DFT results

## ScMnAsO in P4/nmm, +1% biaxial strain in the (001) plane
HSE06 results
calculated band gap: 0.0 eV

## HfTiRuPtSb2 in Cc, #9
HSE06 results
formation energy: -1.0 eV per atom

## Nb2WTaC4 in Cm, #8
r2SCAN results
density: 11.04 g/cm³
mean distance to the nearest neighbour: 2.219 Å
lattice constant a: 7.702 Å
lattice constant b: 3.012 Å
lattice constant c: 7.798 Å
β of the conventional cell: 95.24 °

## Sn2TaSe4Te2 in C2/m, #12
BEEF-vdW results
volume: 31 Å³ per atom

## TiTaWMo in Pm, #6
r²SCAN+rVV10 results
volume: 16 Å³ per atom

## In2BSb3 in P3m1
PET-MAD-S 1.6+D3(BJ) (machine-learned potential) results
remark: without LO-TO splitting
highest zone-center phonon: 541 cm⁻¹

## In2P3N5 in I-4m2, #119, under an applied pressure of 2 GPa
PET-OMat-S (machine-learned potential) results
volume: 13 Å³ per atom

## MgSc2Ir in P4/mmm, #123
r2SCAN results
resistivity times mean free path, ρλ (along c): 12.54 10⁻¹⁶ Ω m²

## rock-salt ScSe in Fm-3m, #225, under biaxial strain of +1.5% in the (110) plane
r2SCAN results
remark: without LO-TO splitting
highest zone-center phonon: 237 cm⁻¹

## K5H4Br in Immm, #71
r²SCANh results
calculated smallest direct gap: 4.685 eV

## ZrTa3C4 in I4/mmm, #139
SevenNet-l3i5 (machine-learned potential) results
elastic constant C44: 124.0 GPa
Poisson's ratio (Hill average): 0.272
longitudinal speed of sound in a polycrystal: 6.493 km/s
transverse speed of sound in a polycrystal: 3.633 km/s
elastic Debye temperature: 531.1 K

## Li2YInSeS3 in Pm, #6
PBEsol results
volume: 20 Å³ per atom

## CoNiAgCu in Pmm2, #25
EAM (force field) results
remark: without LO-TO splitting
highest zone-center phonon: 250 cm⁻¹

## Mg2ZnN2 in I4/mmm, #139, uniaxial [100] strain of +1%
r2SCAN results
calculated band gap: 0.7 eV

## Al3AsSb2 in P3m1, #156, under biaxial strain of -2.4% in the (0001) plane
PBEsol results
remark: doubtful: two programs disagree under PBEsol
lattice thermal conductivity along the c axis at 300 K: 22.81 W/(m K)

## bromellite (BeO), uniaxial ε_[1-100] = +2%, ε_⊥ = 0
HSE06 results
calculated band gap: 9.3 eV
observed: unstrained BeO (wurtzite, P63mc): band gap 10.6 eV

## LaCuGe3 in I4mm
PET-OMat-S (machine-learned potential) results
volume: 20 Å³ per atom

## Sc2SeTe in P63/mmc
r2SCAN results
phonon-limited resistivity at 300 K: 39 μΩ cm

## W2Ru3Pt3 in P-6m2, #187
HSE06 results
volume: 14 Å³ per atom

## BaPtCd3 in I4mm
SevenNet-l3i5 (machine-learned potential) results
elastic constant C44: 18.54 GPa
Poisson's ratio (Hill average): 0.356
longitudinal speed of sound in a polycrystal: 2.746 km/s
transverse speed of sound in a polycrystal: 1.296 km/s
elastic Debye temperature: 145.2 K

## RhF3 in R-3c
PBEsol results
remark: doubtful
static dielectric constant: 9

## La2PdTe in R-3m, #166
PBEsol results
remark: without LO-TO splitting
highest zone-center phonon: 137 cm⁻¹

## As2Se3 in Pnma, #62
rVV10 results
remark: without LO-TO splitting
highest zone-center phonon: 250 cm⁻¹

## Li2CdSnS4 in I-42m, #121
r2SCAN results
formation energy: -1.0 eV per atom

## Y5SbP4 in Immm, +4.5% shear strain between [010] and [001]
PBEsol results
lowest optical phonon at the zone centre (negative if imaginary): 71.43 cm⁻¹

## Ba4CaSe5 in R-3m, +2.25% shear strain between [0001] and [1-100]
PBEsol results
calculated band gap: 1.7 eV

## Rb2ZrCl2Br4 in C2/m
r2SCAN results
remark: doubtful
electron effective mass: 2.19 electron masses

## Si4C3Ge in Pmm2, #25, +2% (001) biaxial strain, out-of-plane dimension fixed
r2SCAN results
remark: doubtful: the k-mesh, or the interpolation on it, may be too coarse
longest distance from Ge to its first shell of neighbours: 2.334 Å

## Mg2Ge2As3P in C2
r2SCAN results
mean electronic relative permittivity: 9.576
long-wavelength refractive index (mean over directions): 3.095

## SrNbO3 in P4/mbm, #127
HISS results
density of states within about 0.2 eV of the Fermi level: 0.214 states/eV per atom

## RbHS in I4/m
PBEsol results
static dielectric constant: 9

## ClF3 in Cmc21, #36
rVV10 results
volume: 15 Å³ per atom
observed: ClF3 (P21/c): volume 16.09 Å³/atom (diffraction)